Hf2InB2 [Cmmm] by r2SCAN => volume 14.8 Å³ per atom
GaPtZrLi [F-43m, No. 216] by r2SCAN => formation energy -0.94 eV per atom
Ga4Ag4ScZr3 [C2/m, No. 12] by r2SCAN => volume 18.3 Å³ per atom
Al3Pd5 [Cmmm, No. 65], on the lattice of Ni5Al3 by HSE06 => theoretical band gap 0.00 eV
GaAuSr4 [P4/mmm, No. 123] by PBEsol => density of states within about 0.2 eV of the Fermi level 0.904 states/eV per atom, shear modulus (Hill average) 13.20 GPa, Young's modulus (Hill average) 33.13 GPa, elastic constant C11 52.82 GPa, elastic constant C12 10.85 GPa, elastic constant C13 13.68 GPa
InTl4P3S3 [Pmm2, No. 25] by PBEsol => transverse speed of sound in a polycrystal 1.303 km/s, elastic Debye temperature 144.4 K
RuIrCaSi2 [I-4m2, No. 119] by HSE06 => formation energy -0.97 eV per atom
Zn7S6Te [Imm2] by PBEsol => electron effective mass 0.15 electron masses
SnMo2S6 [P-3m1, No. 164], on the lattice of Hf2SnS6 by HSE06 => largest spin moment on one atom 1.797 μB
YAP (AlYO3), +2.4% uniaxial strain along [100], other dimensions held by r2SCAN+D3(BJ) => energy relative to the unstrained cell 5.605 meV/atom, uniaxial stress, positive in tension 7.282 GPa
AlPdTiLi [F-43m, No. 216] by RPA@r2SCAN => formation energy -0.60 eV per atom
BAl2N3 [Cc, No. 9], +2% biaxial strain in the (100) plane, other dimensions held by PBEsol => static dielectric constant 10.0
SrPb2SnTe4 [P2/m] by PBEsol => theoretical smallest direct gap 0.555 eV
Si10GeC [Cm] by r2SCAN => mean distance from C to its 4 nearest neighbours 2.067 Å, mean distance from Ge to its 4 nearest neighbours 2.400 Å
WAg8 [I4/mmm] by r2SCAN => lowest optical phonon at the zone centre (negative if imaginary) -39.26 cm⁻¹
TiRhPdAg [Pmmm] by PBEsol => transverse speed of sound in a polycrystal 2.974 km/s, elastic Debye temperature 403.8 K
Au5Sn [R32], at 20 GPa by OFR2 => volume 16.2 Å³ per atom; vs expt.: Au5Sn (R32) at ambient pressure: volume 17.88 Å³/atom (diffraction)
ScTiAuGa [P4mm] by PBEsol => elastic Debye temperature 312.1 K
Hg3MnSe4 [P-42m, No. 111] by HSE06 => theoretical band gap 0.65 eV
ZrS2 [R-3m, No. 166], +1% biaxial strain in the (0001) plane by evGW@r2SCAN => theoretical smallest direct gap 2.748 eV
Al2AgAu2La [P-3m1, No. 164] by HISS => density of states within about 0.2 eV of the Fermi level 0.411 states/eV per atom
Sn3TiS3Se5 [P3m1, No. 156] by optB88-vdW => volume 24.9 Å³ per atom
Mg3BN3 [P4/mmm, No. 123] by rev-vdW-DF2 (remark: doubtful: it includes the strain energy of another functional's geometry) => formation energy -0.95 eV per atom
ordered LaZnAl2Si0.5Ge0.5 [Amm2, No. 38] by PBEsol => lattice constant a 5.953 Å, lattice constant b 5.957 Å, lattice constant c 10.83 Å, density 5.338 g/cm³, mean distance to the nearest neighbour 2.622 Å
SnAlRe [P4/nmm, No. 129] by PBEsol => formation energy 0.01 eV per atom
Li4BaP2 [R-3m] by PBEsol => long-wavelength refractive index (mean over directions) 2.926
IrCsS2 [R-3m, No. 166] by vdW-DF-cx => volume 21.8 Å³ per atom
SnSi7 [R3], +1.5% biaxial strain in the (0001) plane by MACE-MPA-0 (machine-learned potential) => energy relative to the unstrained cell 3.541 meV/atom, mean in-plane stress, positive in tension 1.860 GPa
Hf3TiCN2 [I4mm] by PBEsol (remark: without LO-TO splitting) => highest zone-center phonon 647 cm⁻¹
HgAgCuSiTe4 [I-4, No. 82] by PBEsol => bulk modulus 52 GPa
Bi2Te3 [Cm] by rVV10 => volume 36.6 Å³ per atom; vs expt.: Bi2Te3 (R-3m): volume 33.95 Å³/atom (diffraction)
B3P2N [P3m1, No. 156] by PBEsol => volume 9.7 Å³ per atom